crystal & space group & functional & remark & result & observed \\
\hline
layered perovskite Sr$_2$Nb$_2$O$_7$ & Cmc2$_1$, No. 36 & LDA & - & heat of formation -3.3 eV/atom & - \\
Bi2MnTe4 & R-3m & r2SCAN, Reuss's bound, as under hydrostatic pressure & - & bulk modulus B$_0$ 20 GPa & - \\
h-TbInO$_3$ & - & GGA-PBEsol & 4f levels left out & calculated bandgap 2.1 eV & - \\
SrMgF4 & P21 & GGA-PBEsol & - & lattice constant a 7.505 Å; b lattice parameter 16.852 Å; length of lattice vector c 7.774 Å; lattice angle β 104.90 ° & - \\
Na$_3$AlF$_6$ & P2$_1$/c, No. 14 & r2SCAN+D3 & - & lattice constant a 5.320 Å; b lattice parameter 5.561 Å; length of lattice vector c 9.292 Å; lattice angle β 124.51 ° & a = 5.392, b = 5.601, c = 7.756 Å (monoclinic alpha phase, powder, 5 K, P21/n setting, neutron diffraction, on the paper's own axes) \\
skutterudite CoAs$_3$ & - & B3LYP & without LO-TO splitting & highest optical phonon frequency at Γ 305 cm^-1 & - \\
CsTi$_3$Bi$_5$ & P6/mmm, No. 191 & LDA & - & magnetic moment per atom 0.0 μB per atom & - \\
alpha-Co & P6$_3$/mmc, No. 194 & BLYP & - & lattice constant a 2.532 Å; length of lattice vector c 4.089 Å & a = 2.51, c = 4.068 Å (hcp, 298 K) \\
NdB$_6$ & Pm-3m, No. 221 & r2SCAN+D4 & - & average volume per atom 10 Å³/atom & volume 10.05 Å³/atom (diffraction) \\
B2 CsAu & - & GGA-PBE & - & average volume per atom 42 Å³/atom & volume 38.60 Å³/atom (293 K, diffraction) \\
rock-salt YbS & Fm-3m & revPBE & - & C33 142 GPa; C44 36.7 GPa; C66 36.7 GPa & - \\
TbB$_4$ & P4/mbm, No. 127 & LDA & - & rigidity modulus μ of the isotropic aggregate 158 GPa; isotropic modulus of elasticity E 374 GPa; isotropic Poisson's ratio 0.185; C11 481 GPa; C12 88.8 GPa; C13 43.1 GPa & - \\